DFT results

Q: What does WC give for Pt (space group Fm3̄m, no. 225)?
A: The electronic DOS in a window of about ±0.2 eV centered on the Fermi energy is 1.808 states/eV per atom, the Fermi velocity averaged over the Fermi surface is 4.275 10⁵ m/s, the free-carrier plasma energy averaged over all directions is 8.772 eV and the directionally averaged resistivity–mean free path product is 3.477 10⁻¹⁶ Ω m².
Measurements on it find a plasma energy of 5.1 eV.

Q: What does DFT (PBEsol) give for Ni₂BaP₂ (space group I4/mmm, no. 139) (+1.2% (001) biaxial strain)?
A: The lowest q = 0 optical phonon frequency ν_opt (minus sign if imaginary) is 93.28 1/cm.

Q: What does r2SCAN meta-GGA give for NiRh₂Co (space group I4̄m2, no. 119) (remark: without LO-TO splitting)?
A: The ω_max(Γ) is 228 1/cm.

Q: What does r2SCAN meta-GGA give for EuC2 (space group I4/mmm)?
A: The V/N is 16.7 Å³/atom.
Measurements on EuC2 (C2/c) find a volume of 18.70 Å³/atom (298 K, diffraction).

Task: estimate the HSE06 hybrid DFT result for AuLi₅O₄ (space group C2/m, no. 12).
Answer: theoretical bandgap energy 3.76 eV

Task: estimate the HSE06 hybrid DFT result for BaZn2As2 (space group P4/mmm).
Answer: theoretical bandgap energy 0.00 eV
Experimentally, BaZn2As2 (tetragonal ThCr2Si2-type (beta), I4/mmm) has a band gap of 0.23 eV (ceramic, four-probe dc conductivity).

Task: estimate the HSE06 hybrid DFT result for NiRh₂MgC (space group P4/mmm, no. 123).
Answer: K0 216 GPa

Task: estimate the r2SCAN meta-GGA result for ScHfMo4 (space group F-43m) (at 10 GPa).
Answer: theoretical bandgap energy 0.00 eV

Q: What does HSE06 hybrid DFT give for La2BiO2 (space group I4/mmm) (+0.8% biaxial strain in the (001) plane)?
A: The theoretical bandgap energy is 0.00 eV.

Q: What does DFT-LDA give for ZrSrN₂ (space group R3̄m, no. 166)?
A: The E_form is -1.73 eV atom⁻¹.

Q: What does DFT (PBEsol) give for Ir₂Ti₃Si₃ (space group P6̄2m, no. 189) (cell parameters taken from Ti₃Ir₂Ge₃)?
A: The basal-plane ρe-ph at 300 K is 49.15 μΩ cm, the c-axis resistivity due to electron-phonon scattering at 300 K is 133.9 μΩ cm, the electron-phonon coupling strength λ is 0.730 and the electronic mean free path at T = 300 K is 2.873 nm.

Task: estimate the LAK result for AgB (space group P-3m1) (on the lattice of PtB).
Answer: electronic DOS in a window of about ±0.2 eV centered on the Fermi energy 0.341 states/eV per atom and Fermi velocity averaged over the Fermi surface 7.375 10⁵ m/s

Task: estimate the r2SCAN meta-GGA result for HgLiFrTeSe (space group C222₁, no. 20).
Answer: lowest q = 0 optical phonon frequency ν_opt (minus sign if imaginary) 24.19 1/cm

Q: What does WC give for BaTeF₆ (space group Fm3̄m, no. 225)?
A: The CBM effective mass is 1.34 m_e.

Q: What does SG4 give for CaAu4Ag2 (space group I4/mmm)?
A: The electronic DOS in a window of about ±0.2 eV centered on the Fermi energy is 0.320 states/eV per atom.

Q: What does HSE06+D3(BJ) give for Cu2SiO3 (space group Cmc21) (remark: without LO-TO splitting)?
A: The ω_max(Γ) is 1178 1/cm.

Q: What does HSE06 hybrid DFT give for Cs2PbBr4 (space group C2/m) (+2% biaxial strain in the (010) plane)?
A: The theoretical bandgap energy is 3.84 eV.

Task: estimate the DFT (PBEsol) result for Cs2GeCl5I (space group I4mm) (+0.75% biaxial strain in the (110) plane) (remark: doubtful).
Answer: static dielectric constant κ 7.8

Task: estimate the r2SCAN meta-GGA result for cubic ZrCaF₆.
Answer: E_form -4.11 eV atom⁻¹

Task: estimate the HSE06 hybrid DFT result for TiCoAgCu (space group P4mm) (at 2 GPa).
Answer: electronic DOS in a window of about ±0.2 eV centered on the Fermi energy 0.642 states/eV per atom and Fermi velocity averaged over the Fermi surface 2.741 10⁵ m/s

Q: What does HSE06 hybrid DFT give for V₂BC (space group Amm2, no. 38) (remark: without LO-TO splitting)?
A: The ω_max(Γ) is 682 1/cm.

Task: estimate the optB88-vdW result for Sn₂HfGeO₈ (space group Cmmm, no. 65).
Answer: theoretical minimum direct band gap 1.897 eV

Task: estimate the PET-MAD-S 1.6 (machine-learned potential) result for Ag₄CuZn (space group C2/m, no. 12).
Answer: shear modulus (VRH average) 28.12 GPa, Young's modulus (Voigt–Reuss–Hill average) 76.81 GPa, Poisson's ratio νH in the Hill approximation 0.366, speed of sound (longitudinal, polycrystalline) 3.680 km s⁻¹, transverse elastic wave velocity in the polycrystal 1.694 km s⁻¹ and elastic Debye temperature θD 226.3 K

Q: What does DFT (PBEsol) give for Cu₄Nb (space group I4/m, no. 87)?
A: The V/N is 12.6 Å³/atom.